Calculated properties

quaternary Heusler TiFeCoAl
functional: PBEsol
mean atomic volume: 11.8 Å^3/atom

CrTe2 (Pnnm), -1% biaxial strain in the (001) plane
functional: PBEsol
remark: not the ground state
unit-cell parameter a: 5.480 Å
b-axis lattice constant: 6.450 Å
cell parameter along the c axis: 3.883 Å
ρ$_{calc}$: 7.434 g/cm³
nearest-neighbor distance averaged over all atoms: 2.606 Å
distance from chromium to the closest atom in its first coordination shell: 2.606 Å

As2 Ba1 O8 Ti1 (P$\bar{3}$, trigonal)
functional: PBEsol
median optical transition energy E$_{med}$: 7.607 eV

ErCoC (erbium cobalt carbide) (P4$_2$/mmc, tetragonal), -1.6% [100] uniaxial strain
functional: MACE-MPA-0 (machine-learned potential)
strain-induced change in total energy: 4.080 meV/atom
uniaxial stress (tension positive): -5.686 GPa

epsilon-Bi2O3 (Pccn), -3.6% biaxial strain in the (001) plane
functional: r²SCAN
longest O bond length in the first coordination shell: 2.646 Å
lattice strain Δd/d$_0$ of the (001) planes: 1.370 %

C2 N2 Nb1 Ti3 (R3m, rhombohedral), -1.5% [11$\bar{2}$0] uniaxial strain
functional: r²SCAN
unit-cell parameter a: 3.055 Å
cell parameter along the c axis: 30.09 Å
ρ$_{calc}$: 5.965 g/cm³
nearest-neighbor distance averaged over all atoms: 2.131 Å
distance from niobium to the closest atom in its first coordination shell: 2.176 Å
longest Nb bond length in the first coordination shell: 2.233 Å

K2AgAuS2 (Ama2)
functional: PET-OMat-S (machine-learned potential)
largest normal-mode wavenumber at the simulation cell's Brillouin-zone center: 285.4 cm⁻¹
energy per atom referenced to the P$\bar{6}$m2-ordered phase with 0% unlike pairs: 5.933 meV/atom

CsMnSb (cesium manganese antimonide) (P4/nmm, tetragonal)
functional: PBEsol+SOC
largest on-site spin moment: 3.748 Bohr magnetons
magnitude of the largest atomic orbital magnetic moment: 0.046 Bohr magnetons
expt.: ordered moment = 4.31 μB (for Mn, at 10 K, by neutron diffraction)

CoNiAs (cobalt nickel arsenide) (F$\bar{4}$3m, cubic)
functional: PBEsol+DMFT
computed electronic band gap: 0.00 eV

Ge1 I2 La2 (R$\bar{3}$m, rhombohedral), P = 8 GPa
functional: LDA
computed electronic band gap: 0.00 eV

At2 Hg1 (I$\bar{4}$2d, tetragonal)
functional: r²SCAN+rVV10
hole conductivity effective mass (directional harmonic mean): 0.464 m_e

LaPtAlO$_6$ (lanthanum platinum aluminum oxide) (P312, trigonal), (10$\bar{1}$0) biaxial strain, ε = -3%
functional: r²SCAN
cell parameter along the c axis: 5.057 Å
ρ$_{calc}$: 6.735 g/cm³
nearest-neighbor distance averaged over all atoms: 1.944 Å
distance from lanthanum to the closest atom in its first coordination shell: 2.365 Å
longest La bond length in the first coordination shell: 2.432 Å
lattice strain Δd/d$_0$ of the (10$\bar{1}$0) planes: 2.965 %

MgZnPbTiO6 (R3), on the lattice of MgZnPbMnO6
functional: HLE17
electron effective mass m*: 1.19 m_e

intermetallic Nb$_8$Cu (I4/mmm, tetragonal)
functional: HSE06
mean atomic volume: 17.3 Å^3/atom

2H-NbS$_2$ (P6$_3$/mmc, hexagonal)
functional: GFN1-xTB (tight binding)
remark: doubtful: it relaxed to a cell whose proportions differ from the given one's by over 8%
density of electronic states g(E) within roughly 0.2 eV on either side of the Fermi level: 1.461 states/eV per atom
relative energy vs. the R3m polymorph: 13.82 meV/atom

Ba$_2$AlNbO$_6$ (barium aluminum niobium oxide) (Fm$\bar{3}$m, cubic)
functional: r²SCAN
remark: doubtful
hole conductivity effective mass (directional harmonic mean): 1.231 m_e

RuC (ruthenium carbide) (Immm, orthorhombic), with the lattice vectors of RuB
functional: r²SCAN
nearest-neighbor distance averaged over all atoms: 2.077 Å
avg. 1NN shell distance (C site): 2.007 Å

intermetallic Cu$_2$NiSn (P4/mmm, tetragonal), -4.5% [110] uniaxial strain
functional: WC
density of electronic states g(E) within roughly 0.2 eV on either side of the Fermi level: 0.411 states/eV per atom
Fermi velocity averaged over the Fermi surface: 7.421 10⁵ m/s
strain-induced change in total energy: 18.54 meV/atom
uniaxial stress (tension positive): -11.04 GPa

ordered Cs$_{1.5}$K$_{1.5}$Bi (P3m1, trigonal)
functional: HSE06
mean atomic volume: 52.2 Å^3/atom

S4 Se3 Te1 Zr4 (P3m1, trigonal)
functional: r²SCAN+D3(BJ)
density of electronic states g(E) within roughly 0.4 eV on either side of the Fermi level: 0.217 states/eV per atom

intermetallic Ti$_4$Co$_2$AuIn$_4$ (P2/m, monoclinic)
functional: PBEsol
computed electronic band gap: 0.00 eV

intermetallic Hf$_2$MnAu$_9$ (P4/mmm, tetragonal)
functional: r²SCAN
density of electronic states g(E) within roughly 0.4 eV on either side of the Fermi level: 0.678 states/eV per atom
spin polarization around the Fermi energy: -7.11 %
largest on-site spin moment: 4.563 Bohr magnetons

Ti3Ru4Ni2Al3 (P3m1)
functional: OFR2
remark: doubtful: it includes the strain energy of another functional's geometry
energy per atom referenced to the P$\bar{3}$m1-ordered phase with 67% unlike pairs: 4.866 meV/atom

intermetallic CaLaAg$_2$Pb$_2$ (P$\bar{3}$m1, trigonal)
functional: HSE06
E$_f$: -0.53 eV atom⁻¹

intermetallic Pd$_2$Au$_3$In$_2$ (C2/m, monoclinic)
functional: PBEsol
E$_f$: -0.32 eV atom⁻¹

O8 Sb1 Ti3 Zn2 (R$\bar{3}$m, rhombohedral), (10$\bar{1}$0) biaxial strain, ε = -1%
functional: PBEsol+DMFT
largest local d moment surviving at long times in the paramagnet: 0.353 Bohr magnetons
largest instantaneous d-shell magnetic moment: 1.348 Bohr magnetons
quasiparticle mass enhancement: 1.602

PbSe (lead selenide) (I4/mmm, tetragonal)
functional: rev-vdW-DF2
strong-absorption onset (α = 10 μm⁻¹): 1.299 eV
R(589 nm): 53.82 %
RI at 589 nm: 5.631
extinction coefficient k at 589 nm: 2.192
RI at 193 nm: 1.237
extinction coefficient k at 193 nm: 1.133
expt.: PbSe (Fm-3m): refractive index = 4.64 (at 826.6 nm)

Fe$_2$Ni$_{12}$GaGe (iron nickel gallium germanide) (I4/mmm, tetragonal)
functional: r²SCAN
net magnetization: 0.78 μ_B/atom

Mn$_2$AlB$_2$ MAB phase, (001) biaxial strain, ε = +1.2%
functional: r²SCAN
density of electronic states g(E) within roughly 0.2 eV on either side of the Fermi level: 0.321 states/eV per atom
spin polarization around the Fermi energy: 55.46 %
largest on-site spin moment: 0.552 Bohr magnetons
strain-induced change in total energy: 4.467 meV/atom
⟨σ$_∥$⟩ (tension positive): 6.559 GPa
expt.: unstrained Mn2AlB2 (Cmmm): ordered moment = 0.71 μB (for Mn, at 1.6 K, by neutron diffraction)

Ag4Mg5Tl (P4/mmm)
functional: r²SCAN
unit-cell parameter a: 3.290 Å
cell parameter along the c axis: 17.69 Å
ρ$_{calc}$: 6.568 g/cm³
nearest-neighbor distance averaged over all atoms: 2.890 Å
distance from magnesium to the closest atom in its first coordination shell: 2.850 Å
longest Mg bond length in the first coordination shell: 3.314 Å

Mg5 Pb1 Se4 Te2 (P3m1, trigonal)
functional: HSE06
computed E$_g$^dir: 2.234 eV
hole conductivity effective mass (directional harmonic mean): 0.522 m_e

Ir1 La1 O6 Sb1 (P312, trigonal)
functional: HSE06
largest on-site spin moment: 0.758 Bohr magnetons